Calculated properties

formula	space group	case	theory	calculated minimum direct band gap [eV]	expt.
K$_2$HF	P4/mmm	+1% biaxial strain in the (110) plane	HSE06 hybrid DFT	5.243	-
BaSnO$_2$	P4mm	-1.5% biaxial strain in the (001) plane	HSE03	2.263	-
LiCaN	Pnma	-	r2SCAN meta-GGA	1.926	-
wurtzite boron nitride	-	+2% uniaxial strain along [11-20]	DFT (PBE)	8.005	BN (hexagonal layered, P63/mmc): smallest direct gap = 6.36 eV (film, 300 K, photocurrent excitation spectroscopy)
MgB$_2$HfO$_6$	R$\bar{3}$	-	DFT (PBEsol)	5.073	-
LiI	Fm-3m	at 3 GPa	GW (G0W0 from PBE)	6.409	LiI (Fm-3m) at ambient pressure: band gap = 6.4 eV
BaCaSn$_2$O$_6$	Imm2	-	RPBE	1.799	-
B$_4$AsN$_3$	P$\bar{4}$3m	-	r2SCAN0	2.440	-